Simulation summary

Within PBEsol, Al3 Co1 Cu1 (space group P3m1) is found to have a phonon-limited resistivity along the most conductive direction at 300 K of 11.85 uOhm cm, a maximum-to-minimum directional resistivity ratio of 1.12, a phonon contribution to the electrical resistivity at 77 K (Ziman formula) of 1.10 uOhm cm, a temperature coefficient of the phonon-limited resistivity at 300 K of 0.408 % per K, a Drude relaxation time at 300 K of 33.4 fs and a plasma frequency (PBEsol) of 3.38 eV.
In1 K1 O2 (space group R-3m) was studied in HSE06, where its calculated E_gap equals 3.7 eV.
Within r²SCAN+rVV10, the (110) face of Ba1 Pt3 Zn2 (space group Cmmm) is found to have an E_surf of 1.4 J/m².
Within HSE06, F6 Ru1 Tl4 (space group R-3c) is found to have a calculated E_gap of 1.9 eV.
palladium disulfide (space group C2/c) (temperature: 600, bands: hse06, doping: 19) was studied in Boltzmann transport with scattering in proportion to the density of states (r²SCAN's bands fitted to HSE06's, with spin-orbit coupling), where its thermopower at n = 10¹⁹ cm⁻³ and T = 600 K with a scattering rate proportional to the density of states equals -269 μV K⁻¹ and its Seebeck coefficient α at n_h = 10¹⁹ cm⁻³ and T = 600 K with relaxation time τ ∝ 1/DOS equals 430 μV K⁻¹.
B5 C1 Mg3 (space group R32) was studied in r2SCAN, where its electrical resistivity due to phonon scattering at 300 K in the direction of highest conductivity (r²SCAN plus any spin-orbit coupling correction) equals 3.61 uOhm cm.
Within r²SCAN+U, silver titanate (space group P6_3cm) is found to have a shear modulus G of 33 GPa and a tensile modulus of 87 GPa.
K1 Mo1 O3 (space group Pm-3m) was studied in r2SCAN (remark: the magnetic order is undecided), where its magnetic moment equals 0.0 μB/atom.
Within Boltzmann equation in r²SCAN, aluminum antimonate (space group Cmmm) (temperature: 300) is found to have an orientation-averaged phonon thermal conductivity at 300 K from r²SCAN Boltzmann transport calculations of 43.90 W/mK, a lowest directional κ_L at 300 K (r2SCAN, phonon BTE) of 27.69 W/mK, a lattice thermal conductivity anisotropy ratio κ_max/κ_min at 300 K (BTE, r2SCAN) of 2.11, a mean phonon Γ/ω at 300 K (r2SCAN BTE) of 0.76 % and a r2SCAN BTE coherent share of κ_lat at 300 K of 0.62 %.
Within G0W0@r²SCAN, Ag1 Cd3 (space group P6_3/mmc) (start: r²SCAN) is found to have a G0W0 electron lifetime at 2 eV of 22.6 fs, a G₀W₀ IMFP for 2 eV electrons of 30.0 nm, a G0W0 hole lifetime at 2 eV of 12.7 fs, a G0W0 hole inelastic mean free path at 2 eV of 17.1 nm and a G₀W₀ IMFP for 5 eV electrons of 5.3 nm.
Within r2SCAN, CaCu3Co4O12 (space group Im-3) is found to have a shear modulus G of 112 GPa and a tensile modulus of 289 GPa.
Within r2SCAN, the (001) surface of SrClF5 (space group P-1) is found to have an E_surf of 0.1 J/m².
CuPd4O5 (space group Cccm) was studied in r²SCAN+U, where its largest local moment equals 0.64 μ_B, its saturation magnetization equals 0.00 T, its unsigned degree of spin polarisation at E_F equals 0.00 % and its energy gain of the FM state over the most stable alternative spin configuration equals -29 meV per magnetic atom.
niobium diselenide (space group P6_3/mmc) was studied in vdW-DF-cx, where its E_form equals -0.9 eV atom⁻¹.
Ba5In4Sb6 (space group Pmmn) was studied in HSE06, where its calculated E_gap equals 0.7 eV.
Within HSE06, Ag1 As1 Ga2 P4 Si2 (space group P2_1) is found to have a calculated E_gap of 1.8 eV.
Within phonons at Γ and the response to a field (r²SCAN+rVV10), high-pressure δ-vanadium pentoxide (temperature: 900, carriers: electrons, doping: 19) is found to have a static dielectric constant ε_s (AMSET input) of 83.6 and an effective polar optical phonon energy ħω_po of 78 meV.
yttrium oxide (space group Ia-3) (temperature: 300) was studied in Boltzmann equation in PET-MAD, on a structure that the potential relaxed and DFT didn't, where its average κ_L at 300 K (MLIP, BTE) equals 12.32 W/mK, its MLIP-BTE lattice thermal conductivity κ_L in the best-conducting direction at 300 K equals 12.32 W/mK, its MLIP-BTE phonon thermal conductivity at 300 K, minimised over all directions equals 12.32 W/mK, its ratio of maximum to minimum directional lattice thermal conductivity at 300 K from the Boltzmann transport equation with a machine learning interatomic potential equals 1.00, its mode-averaged relative phonon linewidth ⟨Γ/ω⟩ (MLFF + BTE, 300 K) equals 1.36 % and its proportion of lattice thermal conductivity due to interband phonon tunnelling at 300 K (Boltzmann transport, machine-learned interatomic potential) equals 7.36 %. Measurements on it find a thermal conductivity of 12.8 W/(m K) (295 K).
Cu1 Ho1 O3 (space group P6_3cm) was studied in r²SCAN+U, where its E_form equals -2.3 eV atom⁻¹.
Within r²SCAN+rVV10, As3 Ge1 Si2 (space group P6_3/mcm) is found to have an E_form of -0.1 eV atom⁻¹.
LuAu3In2 (space group P-3m1) was studied in r2SCAN, where its ρ equals 13.52 g/cm3, its decomposition energy (negative if stable) equals 105 meV per atom, its atomization energy per atom equals 3.74 eV atom⁻¹ and its DOS at E_F equals 0.33 per eV per atom.
Within r2SCAN, Bi4 Ga4 In8 O21 (space group Cm) is found to have a magnetic moment of 0.0 μB/atom.
Within r²SCANh, aluminum perrhenate (space group Ia-3) is found to have an E_form of -1.9 eV atom⁻¹.
Within r2SCAN, the (010) face of As9 Ca1 Co5 Fe1 Na2 Ti3 W3 (space group Cm) (spin-restricted) is found to have an E_surf of 1.7 J/m².
Within PBEsol, Ag1 Cu3 P8 (space group P2_1) is found to have a shear modulus G of 50 GPa and a tensile modulus of 128 GPa.
Cu2 O6 Pt1 Sc3 (space group P-3m1) was studied in r2SCAN, where its volume equals 13 Å^3/atom.
Mg1 N6 Zr4 (space group C2/m) was studied in r2SCAN, where its shear modulus G equals 115 GPa and its tensile modulus equals 286 GPa.
Ag1 Cd2 In1 S4 (space group Cm) was studied in r²SCAN+rVV10, where its volume equals 25 Å^3/atom.
The (100) face of Fe2 Ge1 Hf1 (space group Fm-3m) (spin-restricted) was studied in r²SCAN+rVV10 (remark: may be polar), where its E_surf equals 3.2 J/m².
Li3Mg2Si5 (space group P4/mmm) was studied in r2SCAN, where its shear modulus G equals 43 GPa and its tensile modulus equals 104 GPa.
Mg2AlTi9N12 (space group R3m) was studied in r2SCAN, where its transparency bandwidth above the lowest plasmon energy equals 0.00 eV, its width of the hyperbolic energy window equals 0.23 eV, its C* equals 29, its CIELAB lightness equals 52, its CIE a* equals 29 and its CIELAB yellow-blue coordinate b* equals 3.
Within HSE06, ZnBe15O16 (space group R3m) is found to have a calculated direct gap E_g^dir of 3.71 eV.